First-principles data

formula	space group	case	method	remark	calculated energy gap [eV]	experimental value
tetragonal perovskite PbTiO3	-	+1.2% biaxial strain in the (100) plane	GLLB-SC	-	3.5	-
beta-K2CO3	C2/c	+1% uniaxial strain along [010]	HSE06@PBE	-	5.9	-
monoclinic InSe	C2/m	-	HSE06@PBE	-	1.1	InSe (phase not stated): band gap = 1.2 eV (approximate)
SnCdO2	P4mm, tetragonal	-	HSE06@PBE	-	1.1	-
TaWCP	P3m1, trigonal	-	PBE	-	0.0	-
tetragonal YOCl	P4/nmm	+3.38% shear strain between [001] and [100]	GW (G0W0 from PBE)	-	6.8	-
KYS2	R-3m	-	PBE0	-	4.0	KYS2 (R-3m): band gap = 4.01 eV (doped, band edge in photoluminescence excitation)
fluorite-type SrCl2	-	started as fluorite	PBE+D3(BJ)	-	5.3	band gap = 7.5 eV (Cl K and L2)
ordered ZnS0.5Se0.5	P-4m2, tetragonal	-	HSE06	-	2.9	-
ordered In0.25Ga0.75P	R3m, rhombohedral	+3% biaxial strain in the (0001) plane	GW (G0W0 from PBE)	-	1.4	-
rock-salt InN	Fm-3m, cubic	-	SCAN	-	0.4	InN (P63mc): band gap = 0.7 eV (300 K, direct)
Cs2NaYCl6	Fm-3m, cubic	-	r²SCAN	-	5.6	-
SnGa4Se7	Pc	+1% uniaxial strain along [001], other dimensions held	HSE06@PBE	-	2.4	unstrained SnGa4Se7 (Pc): band gap = 2.55 eV
ReCuPt4Ga2	R-3m, rhombohedral	-	r²SCAN	-	0.0	-
Na2PF	P3	-	AM05	-	0.0	-
ZrNbN2	Fd-3m, cubic	-	revTPSS	-	0.0	-
Li2SbNbO6	R3, rhombohedral	-	HSEsol	-	4.4	-
tetragonal CaTiO3	I4/mcm, tetragonal	-	PBEsol	-	2.3	CaTiO3 (Pnma): band gap = 3.2 eV (powder, 295 K, UV-vis absorption)
InB3Sb4	P-43m, cubic	-	RPBE+D3	-	0.0	-
GaB7N4P4	Pmm2, orthorhombic	at 2 GPa	PBE+D3(BJ)	-	0.0	-
In2Al2N3As	Pm, monoclinic	-	PBE+D4	-	0.0	-
In2GaP3	P3m1, trigonal	-	HSE06	-	1.1	-
ZrPtSSe3	Pm	-	rev-vdW-DF2	doubtful: the gap is so narrow that the bands may be crossed or inverted	0.1	-
tetragonal BiOCl	P4/nmm	-1% uniaxial strain along [001]	HSE06@PBE	-	3.6	BiOCl (P4/nmm): band gap = 3.21 eV (undoped)
LaTaO4	P2/c, monoclinic	on the lattice of YTaO4	PBEsol	-	4.0	-
Si3GeN4SeO	P1	P1 order with 54% unlike pairs	RPBE	-	3.5	-
PbGeCSi	P3m1, trigonal	at 6 GPa	LDA	-	0.0	-
SnGeSi2O8	Pm	-	GW (G0W0 from PBE)	-	4.0	-
ordered Mg0.5Zn0.5HfO3	R3, rhombohedral	-0.8% biaxial strain in the (0001) plane	HSE06@PBE	-	6.5	-
TiW2NbC4	Pmm2, orthorhombic	at 15 GPa	LAK	-	0.0	-
TiWS3Se	P3m1	-0.75% biaxial strain in the (0001) plane	PBE+D3(BJ)	-	0.0	-
Na3CuI4	R-3m, rhombohedral	at 1.5 GPa	HSEsol	-	3.4	-